DFT results

Task: estimate the rVV10 result for Vac_{Cl}^{×} (site 1 of 3) in TiCl3 (C2/c) (32-atom cell, Ti-rich growth conditions).
Answer: defect formation enthalpy ΔHf 0.85 eV

In experiments on K2NiF4 (I4/mmm), the volume is 14.99 Å³/atom (diffraction).
Q: What does HSE06 hybrid DFT give for layered perovskite K2NiF4 (remark: not the ground state)?
A: The average volume per atom is 15.3 Å^3/atom.

Task: estimate the DFT (PBEsol) result for F substituting for N in Ti4N (Pm-3m) (25% F).
Answer: near-Fermi-level density of states (DOS, window half-width ≈ 0.4 eV) 0.920 states/eV per atom

Task: estimate the WC result for Sr2As5P (Cm).
Answer: computed band gap 0.00 eV

Task: estimate the PET-OMat-S (machine-learned potential) result for a (110)-oriented surface of Y2ZrAs3 (I4/mmm) (thickness t = 8.4 Å).
Answer: specific surface energy 0.59 J/m²

Q: What does MS-PBEl give for the (100) surface of SrPd2Sb (Pnma) (11.6 Å film)?
A: The near-Fermi-level density of states (DOS, window half-width ≈ 0.2 eV) is 0.566 states/eV per atom.

Q: What does DFT (PBEsol) give for the (110) surface of Sc5PtAu4 (P4/mmm) (9.4 Å film)?
A: The work function Φ is 3.68 eV.

Task: estimate the PET-OMAD-S+D3(BJ) (machine-learned potential) result for MgCd4S2Te3 (R3m).
Answer: elastic stiffness constant C44 10.57 GPa, Poisson's ratio (Hill) 0.378, isotropic aggregate VP 3.546 km/s, polycrystalline shear wave velocity 1.568 km/s and Debye characteristic temperature from elastic data 171.8 K

Q: What does DFT (PBEsol) give for a (11-20)-oriented surface of Li2UN2 (P-3m1) (thickness t = 5.2 Å)?
A: The near-Fermi-level density of states (DOS, window half-width ≈ 0.2 eV) is 0.890 states/eV per atom, the spin polarization near EF is 79.39 % and the largest atomic spin magnetic moment is 0.765 μB.

Q: What does OFR2 give for Au_{Zn} in LaZnSi (P-6m2) (site fraction 1/8)?
A: The near-Fermi-level density of states (DOS, window half-width ≈ 0.4 eV) is 0.621 states/eV per atom.

Task: estimate the r2SCAN meta-GGA result for a (100)-oriented surface of InAlSb2 (P-4m2) (thickness t = 20.2 Å).
Answer: specific surface energy 0.53 J/m²

Q: What does r2SCAN meta-GGA give for a (100)-oriented surface of Rh2Si (Pnma) (thickness t = 10.7 Å)?
A: The near-Fermi-level density of states (DOS, window half-width ≈ 0.2 eV) is 0.736 states/eV per atom.

Q: What does MACE-MPA-0 (machine-learned potential) give for MgNi2Sb (Fm-3m)?
A: The formation enthalpy is -0.24 eV atom⁻¹.

Q: What does HSE06 hybrid DFT give for Cu substituting for Cr in C11b Cr2Al (I4/mmm) (1 in 18)?
A: The substitution energy is -0.43 eV.

Q: What does DFT (PBEsol) give for a (100)-oriented surface of RuB (Immm) (thickness t = 4.3 Å)?
A: The work function Φ is 4.72 eV.

Task: estimate the DFT (PBEsol) result for SrCaLa2Ag2Te6 (Pm).
Answer: electron effective mass 0.37 m₀

Q: What does DFT (PBEsol) give for a (100)-oriented surface of YNi4Sb2 (P4_2/mnm) (thickness t = 11.1 Å)?
A: The work function Φ is 4.04 eV.

Q: What does DFT (PBEsol) give for Mg2ZnCdS3Se (Amm2)?
A: The hole effective mass (harmonic mean over directions) is 0.459 m₀, the Voigt–Reuss–Hill shear modulus is 19.71 GPa, the polycrystalline Young's modulus (Hill) is 53.22 GPa, the highest zone-center phonon frequency of the computed cell is 337.8 cm-1, the mixing energy relative to Mg2Cd2S3Se and Mg2Zn2S3Se in the Amm2 structure is 19.84 meV atom⁻¹ and the Poisson's ratio (Hill) is 0.350.

Measurements on bulk TiO2 (anatase, I41/amd) find a band gap of 3.2 eV.
Q: What does DFT-LDA give for the (010) surface of baddeleyite-type TiO2 (P21/c) (4.9 Å film)?
A: The computed band gap is 2.78 eV.

Task: estimate the r²SCAN+SOC result for a (100)-oriented surface of Rb2CaCl2I2 (I4/mmm) (thickness t = 13.3 Å) (remark: doubtful: it includes the strain energy of another functional's geometry).
Answer: specific surface energy 0.21 J/m²

Task: estimate the r2SCAN meta-GGA result for Ti3Ni4Si4 (Immm).
Answer: average volume per atom 12.8 Å^3/atom

Q: What does DFT (PBEsol) give for Co_{Fe}^{×} (site 1 of 6) in Fe14CoGe (Cmmm) (32-atom cell, μi = μi(pure element))?
A: The defect formation enthalpy ΔHf is -0.06 eV.

Task: estimate the PET-OMat-S (machine-learned potential) result for Vac_{Si}^{×} (next to 5 Fe and 3 Mn) in MnFeSi (P3m1) (36-atom cell, μi = μi(pure element)) (remark: not the ground state).
Answer: defect formation enthalpy ΔHf 3.15 eV

Q: What does evGW0@r²SCAN give for Se_{Cl} in KAgRuCl6 (P312) (16.7% Se doping) (remark: doubtful)?
A: The computed largest spacing between adjacent energy levels near the Fermi level is 1.327 eV and the computed gap between the highest occupied and lowest unoccupied levels is 1.327 eV.